r²SCAN+rVV10 predicts that lithium hydrosulfide (Ama2) has a volume of 15.4 Å³ per atom. In experiments on LiHS (Ama2), the volume is 15.90 Å³/atom (diffraction).
DFT (PBEsol) predicts that Ca2PbCl6 (Pnnm) has a volume of 28.8 Å³ per atom.
r2SCAN meta-GGA gives SrHgSi (Imma) a volume of 25.8 Å³ per atom.
r2SCAN meta-GGA gives ScCo2Ge2 (I4/mmm) a volume of 14.6 Å³ per atom.
r²SCAN+U predicts that LiNbO3-type FeScO3 (R3c) has a volume of 10.9 Å³ per atom.
r2SCAN meta-GGA gives divanadium carbide (P-3m1) a volume of 10.8 Å³ per atom. When V2C (Pbcn) is measured, the volume is 10.99 Å³/atom (diffraction).
r²SCAN+rVV10 gives Zn4SI6 (F-43m) a volume of 35.4 Å³ per atom.
r2SCAN meta-GGA gives PtAg (P-6m2) a volume of 16.1 Å³ per atom.
DFT (PBEsol) predicts that Li6Co7Al16 (Fm-3m) has a volume of 13.8 Å³ per atom.
r2SCAN meta-GGA predicts that Hf6Cu8Be15 (Fm-3m) has a volume of 11.6 Å³ per atom.
r2SCAN meta-GGA predicts that Sc2TiN3 (I4/mmm) has a volume of 10.7 Å³ per atom.
r2SCAN meta-GGA predicts that Ru2BeO (P3m1) (no spin) has a volume of 10.4 Å³ per atom.
r²SCAN+U predicts that Zn2Mo3O8 (P63mc) has a volume of 11.0 Å³ per atom. Experimentally, it has a volume of 11.03 Å³/atom (293 K, diffraction).
r2SCAN meta-GGA predicts that YOsB2 (Pnma) has a volume of 12.4 Å³ per atom.
r²SCAN+rVV10 predicts that Rb2NiCl6 (Fm-3m) has a volume of 25.1 Å³ per atom.
r2SCAN meta-GGA predicts that Sr2In (I4/mmm) has a volume of 41.0 Å³ per atom.